DFT results

Formula; Symmetry; System; expt.; Theory; Remark; Calculated band-gap energy [eV]
Ga4B9N9S4; P3m1; -; -; hybrid DFT (HSE06); -; 2.6
LiTlCl2; Cmcm; -; -; DFT (r2SCAN); -; 3.7
SnGeSi2S8; P-4; -; -; hybrid DFT (HSE06); -; 3.4
AuInTe2; I-42d; -; -; HSE06+D3; -; 0.2
cubic TlMnCl3; -; -; -; hybrid DFT (HSE06); -; 5.0
RhRuBr6; P-31m; -; -; r2SCAN+rVV10; -; 0.6
Zr7Sn; Pm-3; no spin; -; DFT (r2SCAN); -; 0.0
Cs3CrCl6; P2_1/c; -; -; DFT (PBE); -; 1.9
Bi2Mn3O8F2; C2/m; -; -; DFT (r2SCAN); -; 2.1
PbTa2O6; P-31m; -; -; hybrid DFT (HSE06); -; 4.0
Sr3Zn2Ga4; P-62m; -; -; DFT (r2SCAN); -; 0.0
NaFeF4; Fdd2; -; -; DFT (r2SCAN); -; 2.6
CrO2; I-42d; -; -; DFT (r2SCAN); -; 0.0
KInSn2S6; P-31m; -; KInSn2S6 (layered SnS2-derived, trigonal, R-3m): band gap 2.17 eV (powder, 300 K, UV-Vis diffuse reflectance); DFT (PBE); -; 1.7
CdTlSb; Pnma; -; -; hybrid DFT (HSE06); -; 0.0
UON; P42/mmc; -; -; DFT (r2SCAN); -; 0.0
CsLiCd3O4; Cm; -; -; evGW0; -; 2.7
NbSiCl8; P-1; -; -; hybrid DFT (HSE06); -; 2.2
ZnB2O4; I-4; -; -; GW (G0W0@r2SCAN); -; 8.2
AgCuI2; P-42m; -; -; r2SCAN+rVV10; -; 1.6
HoAl; Pbcm; -; -; DFT (r2SCAN); 4f levels left out; 0.0
CaMnSi; Pnma; -; -; DFT (r2SCAN); -; 0.3
Li2SiAs2; Fdd2; -; -; hybrid DFT (HSE06); -; 1.7
quartz-type BPO4; P3121; -; -; hybrid DFT (HSE06); -; 9.3
BaTiF6; R-3m; -; -; GW (G0W0@r2SCAN); -; 8.7
NiSiP2; P-1; -; -; DFT (PBE); -; 0.0
AcNi2As2; I4/mmm; -; -; DFT (r2SCAN); -; 0.0
KSi2O4(OH); P2_12_12_1; -; -; evGW0; -; 9.2
CsLa2GaO5; I4/mcm; -; -; hybrid DFT (HSE06); -; 4.6
WTe; P6_3/m; -; -; r2SCAN+rVV10; -; 0.0
YScAs; P4/nmm; -; -; DFT (PBE); -; 0.0
CsBi2F7; Fm-3m; -; -; hybrid DFT (HSE06); -; 2.4